Within r²SCAN+D3(BJ), monoclinic C5H8Se3 (C2/c, No. 15) is found to have a V/N of 12.9 Å³/atom.

Within DFT (LDA), triclinic C16Co2F24Se8 (P-1, No. 2) (in the unit cell of C16Co2F24S8) is found to have a max. atomic spin moment m_s of 0.001 μB.

monoclinic C8H4N2 (P2_1/c, No. 14) was studied in rVV10, where its E_f equals 0.05 eV atom⁻¹.

Within DFT-PBEsol, cubic MoCo (Pm-3m, No. 221) (in the unit cell of TiCo) is found to have a max. atomic spin moment m_s of 1.329 μB.

Within DFT-PBEsol, cubic Pt7Cu (Fm-3m, No. 225) (+2% [111] uniaxial strain, lateral dimensions fixed) is found to have a density of states N(E) averaged over approximately E_F ± 0.2 eV of 1.260 states/eV per atom, a strain energy per atom of 7.094 meV/atom and a σ_uniaxial (tensile > 0) of 7.532 GPa.

Within r²SCAN+SOC, orthorhombic RuCo (Pmma, No. 51) is found to have a density of states N(E) averaged over approximately E_F ± 0.2 eV of 1.048 states/eV per atom, a max. atomic spin moment m_s of 1.426 μB and a maximum absolute m_orb over all atomic sites of 0.064 μB.

tetragonal Ti3Ga2 (P4/mbm, No. 127) was studied in hybrid DFT (HSE06), where its C33 equals 179.9 GPa, its C44 equals 129.7 GPa, its Voigt-Reuss-Hill Poisson ratio ν_VRH equals 0.225, its polycrystalline longitudinal sound velocity equals 6.624 km/s, its speed of sound (shear waves, polycrystal) equals 3.944 km/s and its Debye temperature from elastic constants equals 514.1 K.

Within DFT (LDA), PtCu3Al6 (P3m1) is found to have a density of states N(E) averaged over approximately E_F ± 0.2 eV of 0.291 states/eV per atom.

Within PBEsol+SOC, tetragonal V6ON5 (I4/mmm, No. 139) is found to have a density of states N(E) averaged over approximately E_F ± 0.4 eV of 0.751 states/eV per atom.

Within WC, trigonal Ta3NbW2C3 (P3m1, No. 156) (remark: doubtful: it includes the strain energy of another functional's geometry) is found to have an E_f of -0.48 eV atom⁻¹.

cubic TiAg2Al (Fm-3m, No. 225) was studied in DFT (LDA), where its C44 equals 85.90 GPa and its Voigt-Reuss-Hill Poisson ratio ν_VRH equals 0.390.

Within TASK, cubic MgMoF6 (Fm-3m, No. 225) is found to have a density of states N(E) averaged over approximately E_F ± 0.2 eV of 0.898 states/eV per atom, a spin polarization around the Fermi energy of 100 % and a max. atomic spin moment m_s of 1.872 μB.

hexagonal Zr5Ta (P-62m, No. 189) (in the unit cell of Ti5Ta) was studied in DFT-PBEsol, where its density of states N(E) averaged over approximately E_F ± 0.2 eV equals 1.159 states/eV per atom.

Within DD-RSH-CAM, monoclinic C4H7N3Te2 (P2_1/c, No. 14) (remark: doubtful: the cells may differ in a second way, such as a distortion that only some of them made, so their differences needn't come from the stated change) is found to have a calculated minimum direct band gap of 2.222 eV.

orthorhombic LiTaSe3 (Pnma, No. 62) was studied in MACE-MPA-0+D3(BJ) (machine-learned potential) (remark: doubtful: it relaxed to a cell whose proportions differ from the given one's by over 8%), where its E_f equals -0.76 eV atom⁻¹.

Within HSE06+D3(BJ), triclinic C3H6N8 (P-1, No. 2) (at 4 GPa) is found to have a V/N of 7.5 Å³/atom. Measurements on C3H6N8 (P-1) at ambient pressure find a volume of 8.57 Å³/atom (150 K, diffraction).

Rb2FeSe2 (Ibam) was studied in HISS (remark: doubtful: it relaxed to a cell whose proportions differ from the given one's by over 8%), where its magnetic moment equals 0.80 μB/atom.

monoclinic LiH4PCO3 (P2_1/c, No. 14) ([010] axis strained uniaxially by +2.4%) was studied in r²SCAN+D3(BJ)-ATM (remark: doubtful), where its hole conductivity effective mass (directional harmonic mean) equals 4.034 m₀.

Within DFT (r2SCAN), rock salt lanthanum nitride (Fm-3m, No. 225) is found to have a compression modulus of 131 GPa. Measurements on it find a bulk modulus of 135.5 GPa (powder, high-pressure XRD).

rhombohedral PbMg4SSe4 (R3m, No. 160) was studied in MACE-MPA-0 (machine-learned potential), where its arithmetic mean of the Voigt and Reuss shear moduli equals 34.66 GPa, its VRH Young's modulus equals 86.96 GPa, its C11 equals 100.0 GPa, its C12 equals 37.46 GPa, its C13 equals 36.71 GPa and its C33 equals 109.7 GPa.

orthorhombic BaPb2Te2Se (Immm, No. 71) (in the unit cell of SrPb2Te2Se) was studied in AK13 (remark: doubtful), where its CBM effective mass equals 0.20 m₀.

Within MS1, trigonal Ga4NP2As (P3m1, No. 156) (at 7.5 GPa) is found to have a V/N of 17.4 Å³/atom.

Within rev-vdW-DF2, PdSBr (C2/m) (+1.5% biaxial strain in the (001) plane) is found to have a calculated minimum direct band gap of 0.890 eV.

Within hybrid DFT (HSE06), hexagonal NbRuGe (P-6m2, No. 187) is found to have a lowest q = 0 optical phonon frequency ν_opt (minus sign if imaginary) of 123.5 cm^-1.